Computed values

rev-vdW-DF2 predicts that HfS2 [R-3m] (remark: without LO-TO splitting) has a highest Γ-point phonon frequency of 325 1/cm. Measurements on HfS2 (P-3m1) find a highest zone-centre phonon of 338 cm⁻¹ (Raman at room temperature).
HSE gives NaTaF6 [Fm-3m] a calculated Eg of 8.60 eV.
PET-MAD-S 1.6 (machine-learned potential) gives Mg4ZnO5 [C2/m] a V/N of 9.4 Å3/atom.
r²SCAN gives Nb6RhAu [Pm-3] a longitudinal sound velocity vl (polycrystalline) of 5.581 km/s, a transverse elastic wave velocity in the polycrystal of 2.894 km/s and a Debye temperature from elastic constants of 372.4 K.
PET-OMAD-S (machine-learned potential) gives Zr2S [P63/mmc] (ε_[0001] = -1.5%, uniaxial) a frequency of the lowest Γ-point optical mode (negative values denote imaginary frequencies) of 68.54 1/cm.
optB86b-vdW+U predicts that Pd3O4 [Cmmm] has a density of states within about 0.4 eV of the Fermi energy of 0.475 states/eV per atom.
GGA-PBEsol predicts that MgCdTe2 [P-4m2] (-1.2% biaxial strain in the (001) plane) has a V/N of 33.6 Å3/atom.
HSE predicts that CoPtCu2 [C2/m] has a V/N of 13.0 Å3/atom.
HSE predicts that BaPdCdGa [R3m] (uniaxial strain ∥ [0001]: +2%, transverse dimensions constant) has a density of states within about 0.2 eV of the Fermi energy of 0.481 states/eV per atom, an avg. Fermi velocity vF of 6.176 10⁵ m/s, a strain energy Es of 1.997 meV per atom and a σ_uniaxial (tensile > 0) of 1.121 GPa.
HSE gives ZrV2Mo3 [P2/m] a V/N of 15.5 Å3/atom.
r²SCAN predicts that Sc2RuIr [Cmmm] has a V/N of 16.4 Å3/atom.
MS-B86bl gives Mg5Au [P4/mmm] (using the Mg5Ni cell parameters) a density of states within about 0.2 eV of the Fermi energy of 0.382 states/eV per atom.